DFT results

formula	space group	theory	E_form [eV/atom]	measured
Cd1 Ga1 N1 O1	Pca2₁, orthorhombic	r2SCAN	-0.9	-
Zn2VN3	Cmc21	r2SCAN	-0.6	-
Mg1 O6 Pt3	Cmmm, orthorhombic	HSE06	-1.0	-
Mn1 O5 V2	Cmcm, orthorhombic	r2SCAN+U	-2.4	-
SiS2	P21/c	r2SCAN+rVV10	-0.8	SiS2 (Ibam): formation enthalpy -250 kJ/mol (298 K, thermochemical tables)
magnesium orthovanadate	C2/m, monoclinic	r2SCAN+rVV10	-2.8	-
Mg1 Ru5 Sc6	Immm, orthorhombic	r2SCAN	-0.5	-
In2 P2 Ra1	P6₃/mmc, hexagonal	r2SCAN+rVV10	-0.7	-
beta1-Cu₃Al	-	r2SCAN	-0.2	Cu3Al (phase not stated): formation enthalpy -16.8 kcal/mol, or -0.182 eV/atom (298 K)
cadmium cyanamide	R3̄m, rhombohedral	HSE06	0.1	-
rock-salt ScP	Fm-3m	r2SCAN	-1.7	formation enthalpy -343 kJ/mol (298 K, Knudsen effusion at 1767-2209 K)
N2 Sc2 Zr1	Immm, orthorhombic	r2SCAN	-1.7	-
Nb1 Ni2 Te3	P2₁/m, monoclinic	r2SCAN+rVV10	-0.4	-
Hg1 S1 Se1 Zn1	R3m, rhombohedral	r2SCAN	-0.5	-
CdZn3S4	I-42m	HSE06	-0.9	-
C1 Ga3 Hf3	Fd3̄m, cubic	r2SCAN	-0.6	-
Ge3 Ru2	Pbcn, orthorhombic	r2SCAN	-0.3	-
N2 Sn1 Ti3	P6₃/mmc, hexagonal	r2SCAN	-1.4	-
titanium(IV) carbonate	P2₁/c, monoclinic	HSE06	-1.9	-
O5 Ti1 Y2	Cmc2₁, orthorhombic	r2SCAN	-3.6	-
Al1 Ge5 Lu1 Mn6	P6mm, hexagonal	r2SCAN	-0.3	-
Au15 Pd2 Sr2	R3̄m, rhombohedral	r2SCAN	-0.3	-
barium tritelluride	P4̄2₁m, tetragonal	r2SCAN+rVV10	-1.1	-
As2 Ca3 P1	P6̄2m, hexagonal	r2SCAN+rVV10	-1.3	-
Bi1 O1 Sc2	P4/nmm, tetragonal	r2SCAN	-2.0	-
BaAs	P-62m	r2SCAN+rVV10	-1.3	-
O4 Y2	C2/m, monoclinic	HSE06	-3.1	-
Ba2 Mn2 O5	Ama2, orthorhombic	r2SCAN+U	-2.6	-
moganite (silica)	-	r2SCAN	-3.0	SiO2 (α): formation enthalpy -910.7 kJ/mol (single crystal, 298.15 K, calorimetry)
Mo1 Se8 Ta3	Pm, monoclinic	optB86b-vdW	-0.8	-
Ca3MoO6	P21/c	HSE06	-2.7	-
Cr1 Ho1 O6 Te1	P3̄1c, trigonal	r2SCAN+U+rVV10	-2.4	-